Calculated properties

2H-NbSe2 (P63/mmc), O substituting for Se, 1 in 16
functional: TM
remark: doubtful: the cells may differ in a second way, such as a distortion that only some of them made, so their differences needn't come from the stated change
DOS within ~0.4 eV of E<sub>F</sub>: 0.692 states/eV per atom

TaCo4Al5 (P4/mmm), (110) surface, 8.0 Å film
functional: mBEEF
work function: 4.76 eV

rhombohedral Au<sub>3</sub>In<sub>3</sub>Sb (R-3, #148), Sn<sub>In</sub> center, 1 out of 12
functional: vdW-DF-C09
remark: doubtful: it includes the strain energy of another functional's geometry
substitution energy: 0.12 eV

monoclinic Pt<sub>5</sub>Ni<sub>4</sub>(100) surface (C2/m, #12), thickness t = 8.0 Å
functional: MEAM (force field)
surface energy γ: 1.88 J m⁻²

orthorhombic Hf<sub>6</sub>FeCo<sub>2</sub>N<sub>6</sub> (Fmmm, #69)
functional: MS1
DOS within ~0.4 eV of E<sub>F</sub>: 0.150 states/eV per atom
spin polarization near the Fermi level: 66.56 %
maximum local spin moment: 0.859 μB

cubic Ca<sub>3</sub>PBr<sub>3</sub> (Pm-3m, #221)
functional: DFT-LDA
theoretical bandgap: 1.34 eV

rhombohedral Sn<sub>2</sub>Ge<sub>3</sub>Te<sub>5</sub> (R3m, #160)
functional: rVV10
isotropic shear modulus μ (Hill approximation): 19.34 GPa
Young's modulus (Voigt–Reuss–Hill average): 48.48 GPa
C11: 75.35 GPa
C12: 18.40 GPa

Cd3HgZn2Te6 (P1), neutral Te vacancy (site 2 of 6), 36-atom cell, from the pure elements
functional: PET-MAD-S 1.6+D3(BJ) (machine-learned potential)
formation enthalpy: 2.25 eV

tetragonal TiWN(110) surface (I4<sub>1</sub>md, #109), thickness t = 4.5 Å
functional: GGA-PBEsol
DOS within ~0.2 eV of E<sub>F</sub>: 0.955 states/eV per atom

orthorhombic InGaSe<sub>2</sub> (Pmm2, #25), two-dimensional (2D) nanosheet, layer count 1
functional: r²SCAN
remark: doubtful: it includes the strain energy of another functional's geometry
E<sub>form</sub>: -0.65 eV/atom

tetragonal SrAg<sub>2</sub>Bi<sub>2</sub>(100) surface (P4/nmm, #129), thickness t = 9.5 Å
functional: HSE
work function: 3.92 eV

tetragonal Sr<sub>2</sub>RuNiSi<sub>2</sub> (P-4m2, #115)
functional: HSE12s
volume per atom: 23.8 Å^3/atom

hexagonal WCoGe (P-62m, #189)
functional: r²SCAN
a-axis lattice constant: 6.023 Å
lattice parameter c: 3.823 Å
ρ<sub>calc</sub>: 13.09 g/cm3
average nearest-neighbor distance: 2.422 Å
minimum atomic pair distance r<sub>min</sub>: 2.330 Å

monoclinic Mg<sub>3</sub>NbFe<sub>8</sub> (Cm, #8), Pt<sub>Fe</sub> center (site 3 of 4), 1 out of 24
functional: HSEsol
DOS within ~0.4 eV of E<sub>F</sub>: 0.455 states/eV per atom
spin polarization near the Fermi level: -27.08 %
net spin magnetisation per cell: 56.46 μB
maximum local spin moment: 3.037 μB

trigonal In<sub>2</sub>Ga<sub>4</sub>PAs<sub>5</sub> (P3m1, #156), neutral Va<sub>Ga</sub> center (site 4 of 4), 36-atom supercell, elemental reference states
functional: SCAN+rVV10
remark: doubtful: it includes the strain energy of another functional's geometry
formation enthalpy: 2.32 eV

Mg2SiO4 (P-3m1), C substituting for O (site 1 of 2), 1 in 24
functional: HISS
theoretical largest spacing between adjacent energy levels near the Fermi level: 4.849 eV
theoretical energy of the lowest unoccupied state relative to the highest occupied state: 4.849 eV
net spin magnetisation per cell: 2 μB
maximum local spin moment: 0.982 μB
observed: undoped Mg2SiO4 (Pnma): optical gap 8.4 eV (optical absorption and reflectivity)

MgLaAgSi2 (I-4m2), neutral Ag-on-La antisite, 25-atom cell
functional: DFT-LDA
DOS within ~0.4 eV of E<sub>F</sub>: 0.342 states/eV per atom

trigonal BaCaAu<sub>2</sub>As<sub>2</sub> (P-3m1, #164)
functional: MACE-MPA-0 (machine-learned potential)
E<sub>form</sub>: -0.90 eV/atom

monoclinic Zr<sub>2</sub>TiS<sub>4</sub>Se<sub>2</sub> (Cm, #8), neutral Se<sub>S</sub> center (site 3 of 4), 36-atom supercell, elemental reference states
functional: rVV10
remark: doubtful: it relaxed to a cell whose proportions differ from the given one's by over 8%
formation enthalpy: 0.60 eV

tetragonal ScAl<sub>2</sub>Si(100) surface (I-4m2, #119), thickness t = 7.7 Å
functional: HSE
DOS within ~0.2 eV of E<sub>F</sub>: 0.403 states/eV per atom

Bi2O2ClBr (P4mm), sheet, 1 layer
functional: HSE06@PBE
remark: doubtful
electron affinity (EA): 4.47 eV

Mg4ZrTiO8 (P-1)
functional: rigid-ion Morse (force field)
incompressibility: 149 GPa

rhombohedral MgAg<sub>3</sub>In<sub>3</sub>(10-11) surface (R-3, #148), thickness t = 12.7 Å
functional: r²SCAN
DOS within ~0.2 eV of E<sub>F</sub>: 0.349 states/eV per atom

orthorhombic La<sub>3</sub>Bi<sub>2</sub>Te(001) surface (Immm, #71), thickness t = 13.8 Å
functional: HSE
theoretical bandgap: 0.00 eV

ScHfPd6 (P4/mmm)
functional: HISS
remark: doubtful: the average over energy may be far from the value at the Fermi level itself, and can even change the other way
DOS within ~0.4 eV of E<sub>F</sub>: 0.142 states/eV per atom

hexagonal ScSe (scandium monoselenide) (P-6m2, #187), (11-20) slab, thickness t = 5.4 Å
functional: r²SCAN
surface energy γ: 0.88 J m⁻²

monoclinic CsAuTe<sub>2</sub>Se(110) surface (C2/c, #15), thickness t = 11.6 Å
functional: GGA-PBEsol
electron affinity (EA): 3.62 eV

cubic Ba<sub>2</sub>TiFeO<sub>6</sub> (Fm-3m, #225), neutral Va<sub>Fe</sub> center, calculated in a cell of 40 atoms
functional: vdW-DF-cx
DOS within ~0.4 eV of E<sub>F</sub>: 0.329 states/eV per atom
spin polarization near the Fermi level: -11.55 %
net spin magnetisation per cell: 7.458 μB
maximum local spin moment: 2.175 μB

tetragonal Tl<sub>2</sub>ZnSnSe<sub>4</sub>(100) surface (I-42m, #121), thickness t = 12.0 Å
functional: GGA-PBEsol
electron affinity (EA): 4.90 eV

tetragonal Ti<sub>5</sub>Pd<sub>3</sub>(110) surface (P4/mmm, #123), thickness t = 10.2 Å
functional: N12
work function: 3.70 eV

ThSi2-type YSi2 (I41/amd), As substituting for Si, 1 in 20
functional: HSE
DOS within ~0.4 eV of E<sub>F</sub>: 0.329 states/eV per atom

Zr<sub>3</sub>AlC<sub>2</sub> MAX phase (P6<sub>3</sub>/mmc, #194), Ga<sub>Al</sub> center, 1 out of 6
functional: GGA-PBEsol
substitution energy: -0.32 eV